Calculated properties

α-calcium fluoride by DFT-r2SCAN → average volume per atom 13.3 Å^3/atom [expt.: volume 13.59 Å³/atom (diffraction)]
rock-salt niobium(IV) carbide, +3% (001) biaxial strain by MACE-MPA-0 (machine-learned potential) → average volume per atom 11.9 Å^3/atom [expt.: unstrained NbC (Fm-3m): volume 11.16 Å³/atom (diffraction)]
AlGaP2 [R3m, #160] by GFN1-xTB (tight binding) → average volume per atom 21.9 Å^3/atom
galena (lead sulphide) [Fm-3m, #225] by DFT-PBE → average volume per atom 27.0 Å^3/atom [expt.: volume 25.91 Å³/atom (150 K, diffraction)]